| crystal | space group | system | theory | remark | result |
|---|---|---|---|---|---|
| SrCa2AlO4F | I4/mcm | - | an estimate of Ce³⁺'s light (PBEsol ΔSCF and a learned potential's force constants, scaled to measurement) | - | estimated Ce³⁺ 5d→4f emission energy 2.95 eV |
| orthorhombic NdNiO3 | - | (100) facet | r²SCAN | - | specific surface energy 1.47 J m⁻² |
| BeSn(BO3)2 | R-3, No. 148 | - | r²SCAN | - | ΔHf -2.29 eV atom⁻¹ |
| Sc6Ni15Si7 | R3m, No. 160 | temperature: 1000 | PET-OMat, by classical dynamics | - | mean CLTE, 300 K to 1000 K (MD, universal potential) 14.0 ppm/K |
| SrPb6Cu2Se2S6 | P1, No. 1 | - | r²SCAN | - | theoretical density 6.92 g/cm3; E_hull (compound itself excluded from the hull) 47 meV atom⁻¹; E_coh per atom 3.65 eV atom⁻¹ |
| TaPd5Te2 | I4/mmm | (001) surface | PET-MAD, on structures that it relaxed and DFT didn't | on (001), S next to Te, H to Pd and Te | MLIP energy of adjacent coadsorbed H2S fragments (MLIP-relaxed structures) 1.40 eV |
| Lu2Zr5O13 | I-4m2, No. 119 | - | r2SCAN+rVV10 | - | magnetic moment per atom 0.00 μB/atom |
| wurtzite BeTe | P63mc, No. 186 | - | a search for surface states (r2SCAN+rVV10) | may differ on a face or cut of like energy | calculated portion of the bandgap spanned by surface states 0.20 eV; calculated band gap narrowing due to occupied surface states 0.00 eV; calculated extension of empty surface states into the gap from the conduction band edge 0.20 eV |
| Sr3SnS4 | Pmmm, No. 47 | - | r2SCAN+rVV10 | - | bulk modulus K 56 GPa |
| Ca4ScSn3 | I4/mcm, No. 140 | - | r²SCAN | - | cell volume per atom 29.2 Å³/atom |
| Ti4Ir2O | Fd-3m, No. 227 | (311) facet | r²SCAN | - | specific surface energy 2.34 J m⁻² |
| ordered CsIrPtGe0.5Si0.5As | C2, No. 5 | - | PBEsol | - | modulus of elasticity in shear 38 GPa; elastic modulus (E) 92 GPa |